Calculations on α-PbO2-type SnO2 (+2.4% axial strain in the [001] direction) with HSE06 yield a volume per atom of 11.9 Å3/atom. Experiment gives unstrained SnO2 (P42/mnm) a volume of 11.92 Å³/atom (diffraction). With rev-vdW-DF2, we obtain for Cu2Sn2Te3 (P21/c) a volume per atom of 25.5 Å3/atom. With PBEsol, we obtain for tetragonal Ti-Nb-Mn compound Ti2NbMn3 (P4/mmm) (-0.75% axial strain in the [001] direction) a volume per atom of 13.0 Å3/atom. Calculations on cubic Ne (Im-3m) ((001) biaxial strain, ε = +3%) with HSE06+D3 (remark: doubtful: two programs disagree under rVV10) yield a volume per atom of 18.1 Å3/atom.